compound	symmetry	lab value	functional	V/N [Å³ per atom]
Nb<sub>2</sub>Co	I4/mcm	-	DFT (r2SCAN)	15.4
Y<sub>4</sub>P<sub>3</sub>	R-3m	-	rev-vdW-DF2	24.6
RbPd<sub>2</sub>Se<sub>3</sub>	P-3m1	-	DFT (r2SCAN)	27.2
cobalt antimonate	P-31m	CoSb2O6 (P42/mnm): volume 11.14 Å³/atom (diffraction)	r2SCAN+U	11.6